Computed values

| Formula | Symmetry | Functional | V/N [Å³ per atom] | lab value |
|---|---|---|---|---|
| cubic BaAuSi | P2_13, cubic | r2SCAN meta-GGA | 26.5 | - |
| tetragonal YbSe2 | P4/nmm, tetragonal | r2SCAN meta-GGA | 22.7 | - |
| hexagonal LaAgF4 | P-6, hexagonal | HSEsol | 14.3 | - |
| tetragonal ZnInAlS4 | I-4, tetragonal | r2SCAN+rVV10 | 22.3 | - |
| tetragonal Mg5Au4Bi | P4/mmm, tetragonal | r2SCAN meta-GGA | 19.3 | - |
| tetragonal LiBeAs | P4/nmm, tetragonal | r2SCAN meta-GGA | 14.5 | volume 14.57 Å³/atom (diffraction) |
| α-Ga2O3 | R-3c | r2SCANh | 9.5 | Ga2O3 (C2/m): volume 10.44 Å³/atom (273 K, diffraction) |
| rhombohedral NaSr2Au4 | R-3m, rhombohedral | r2SCAN meta-GGA | 25.2 | - |
| monoclinic NbSe3 | P2_1/m, monoclinic | r2SCAN+rVV10 | 21.8 | volume 21.30 Å³/atom (diffraction) |
| monoclinic ordered Mg0.8Zn0.2O | C2/m, monoclinic | r2SCAN meta-GGA | 9.4 | - |
| monoclinic Ag3CdI3 | C2/m, monoclinic | r2SCAN+rVV10 | 35.3 | - |
| ilmenite KSbO3 | - | optB86b-vdW | 15.6 | volume 15.11 Å³/atom (diffraction) |